{"formula": "Ag1 La1 Si1", "sg": "I-4m2", "xc": "vdW-DF2", "volume [Å³ per atom]": 25.9}
{"formula": "rock-salt niobium(IV) carbide", "case": "-1% equibiaxial strain in (110)", "xc": "DFT-r2SCAN", "density of states within about 0.2 eV of the Fermi level [states/eV per atom]": 0.346, "mean Fermi velocity [10⁵ m/s]": 8.474, "Drude plasma energy (mean over directions) [eV]": 7.733, "resistivity times mean free path, ρλ (mean over directions) [10⁻¹⁶ Ω m²]": 7.111, "energy relative to the unstrained cell [meV/atom]": 4.416, "mean in-plane stress, positive in tension [GPa]": -6.467}
{"formula": "pentacopper silicide (Cu5Si)", "sg": "Cmmm", "xc": "SevenNet-0 (machine-learned potential)", "energy of formation [eV per atom]": -0.05}
{"formula": "delta-Pd2Al3", "case": "+1% equibiaxial strain in (11-20)", "xc": "DFT-HSE06", "remark": "without LO-TO splitting", "top optical phonon [cm⁻¹]": 320}
{"formula": "Cs1 P1 Zn1", "sg": "P63/mmc", "xc": "DFT-PBEsol", "mean electron mass [electron masses]": 0.32}
{"formula": "Ir3 V1", "sg": "P63/mmc", "xc": "DFT-r2SCAN", "volume [Å³ per atom]": 13.8, "experimental value": "Ir3 V1 (Pm-3m): volume 13.85 Å³/atom (diffraction)"}
{"formula": "F2 O2 Pb2 Sr1", "sg": "C2/m", "xc": "DFT (LDA)", "mean electron mass [electron masses]": 0.84}
{"formula": "rock-salt MgSe", "sg": "Fm-3m", "case": "+3% biaxial strain in the (110) plane", "xc": "M06-HF", "calculated band gap [eV]": 7.08, "experimental value": "unstrained MgSe (zinc blende, F-43m): band gap 4.05 eV (300 K)"}
{"formula": "NbCd3", "sg": "Pm-3m", "xc": "DFT-PBEsol", "elastic constant C44 [GPa]": 72.50, "Poisson's ratio (Hill average)": 0.287, "longitudinal speed of sound in a polycrystal [km/s]": 4.460, "transverse speed of sound in a polycrystal [km/s]": 2.437, "elastic Debye temperature [K]": 303.3}
{"formula": "C4 Ga1 Ta2 Ti1", "sg": "P2/m", "xc": "rVV10", "energy of formation [eV per atom]": -0.14}
{"formula": "Ag1 Au1", "sg": "Fd-3m", "xc": "DFT-r2SCAN", "calculated band gap [eV]": 0.00}
{"formula": "Ge1 La3 S2", "sg": "P-3m1", "xc": "DFT-PBEsol", "remark": "without LO-TO splitting", "top optical phonon [cm⁻¹]": 235}
{"formula": "C1 Co2 Ru1 Sc1", "sg": "P4/mmm", "case": "+2% equibiaxial strain in (001)", "xc": "DFT-HSE06", "remark": "doubtful; without LO-TO splitting", "top optical phonon [cm⁻¹]": 599}
{"formula": "Al3 Ga3 P4 Sb2", "sg": "Pmm2", "xc": "PET-MAD-S 1.6 (machine-learned potential)", "lowest optical phonon at the zone centre (negative if imaginary) [cm⁻¹]": 53.62, "mean lattice thermal conductivity at 300 K [W/(m K)]": 19.49, "mean lattice thermal conductivity at 300 K with a single isotope of each element [W/(m K)]": 19.87}
{"formula": "Cu2 S3 Se1 Si1 Sr1", "sg": "P1", "case": "+1.6% equibiaxial strain in (001)", "xc": "DFT-r2SCAN", "volume [Å³ per atom]": 21.7}
{"formula": "Au1 Mg1 Pd1 Y1", "sg": "F-43m", "xc": "WC", "density of states within about 0.2 eV of the Fermi level [states/eV per atom]": 0.582, "mean Fermi velocity [10⁵ m/s]": 6.674}
{"formula": "ordered Ni4Sn0.5Ge0.5", "sg": "C2/m", "xc": "DFT-PBEsol", "shear modulus (Hill average) [GPa]": 56.00, "Young's modulus (Hill average) [GPa]": 151.8, "Poisson's ratio (Hill average)": 0.355, "longitudinal speed of sound in a polycrystal [km/s]": 5.357, "transverse speed of sound in a polycrystal [km/s]": 2.539, "elastic Debye temperature [K]": 365.2}
{"formula": "chalcopyrite-ordered GaAs0.5Sb0.5", "xc": "HSE12", "volume [Å³ per atom]": 25.6}
{"formula": "CuBO2", "sg": "I-42d", "xc": "MS0", "volume [Å³ per atom]": 8.0}
{"formula": "Al2 O9 Sr3 Ti1", "sg": "P-3m1", "case": "-1% equibiaxial strain in (0001)", "xc": "DFT-PBEsol", "remark": "without LO-TO splitting", "top optical phonon [cm⁻¹]": 769}
{"formula": "Li3PO4", "sg": "I-42m", "xc": "r2SCAN+D3(BJ)", "remark": "doubtful: it includes the strain energy of another functional's geometry", "energy of formation [eV per atom]": -2.62, "experimental value": "Li3PO4 (orthorhombic): formation enthalpy -2092 kJ/mol"}
{"formula": "Si4 Sr1 Y3", "sg": "Cm", "xc": "DFT-PBEsol", "density of states within about 0.4 eV of the Fermi level [states/eV per atom]": 0.570, "energy of mixing from YSi and SrSi in the Cmcm structure [meV/atom]": 67.15}
{"formula": "As4 Li6 Lu1 Y1", "sg": "C2/m", "xc": "PET-OMAD-S (machine-learned potential)", "volume [Å³ per atom]": 16.9}
{"formula": "As1 Cd1 Sb1 Sn1", "sg": "R3m", "xc": "PET-OMat-S (machine-learned potential)", "elastic constant C44 [GPa]": 9.13, "Poisson's ratio (Hill average)": 0.325, "longitudinal speed of sound in a polycrystal [km/s]": 3.236, "transverse speed of sound in a polycrystal [km/s]": 1.647, "elastic Debye temperature [K]": 171.3}